DFT results

When Cd7MgSe4Te4 (#8) (small pair separation) is calculated with PBEsol, the calculated maximum bandgap in the neighbourhood of the Fermi energy is 0.307 eV and the calculated E_gap (HOMO-LUMO) is 0.307 eV.
When an O atom occupying a S lattice site (4-fold site) in ZnSnS2 (#186) (6.25% O substitution) is calculated with rVV10, the calculated maximum bandgap in the neighbourhood of the Fermi energy is 0.598 eV and the calculated E_gap (HOMO-LUMO) is 0.598 eV.
We ran HSE06 on S substituting for O (site 1 of 4) in KLa2TaO6 (C2/m) (1 in 24) and found that its calculated maximum bandgap in the neighbourhood of the Fermi energy is 4.457 eV and its calculated E_gap (HOMO-LUMO) is 4.457 eV.
We ran OFR2 on Zn7CdS5Se3 (#156) and found that its calculated maximum bandgap in the neighbourhood of the Fermi energy is 1.413 eV and its calculated E_gap (HOMO-LUMO) is 1.413 eV.
We ran RS-DDH on S substituting for O in K3WO3F3 (R3) (1 in 9) and found that its calculated maximum bandgap in the neighbourhood of the Fermi energy is 6.326 eV and its calculated E_gap (HOMO-LUMO) is 6.326 eV. In the lab, undoped K3WO3F3 (monoclinic, Cm) shows a band gap of 4.3 eV (298 K, minimum energy of interband transitions).
When Sn substituting for As in Bi3AsS3 (P21/m) (1 in 4) is calculated with HSE06, the calculated maximum bandgap in the neighbourhood of the Fermi energy is 0.610 eV and the calculated E_gap (HOMO-LUMO) is 0.000 eV.
When Zn3CdO4 (#166) is calculated with MS0, the calculated maximum bandgap in the neighbourhood of the Fermi energy is 0.632 eV and the calculated E_gap (HOMO-LUMO) is 0.632 eV. Measurements on Zn3CdO4 (alloy, P63mc) find a band gap of 2.46 eV (film, near-band-edge luminescence).
We ran mBJ on Sb substituting for Se in MgBeSe2 (I-42d) (1 in 16) and found that its calculated maximum bandgap in the neighbourhood of the Fermi energy is 1.764 eV and its calculated E_gap (HOMO-LUMO) is 0.731 eV.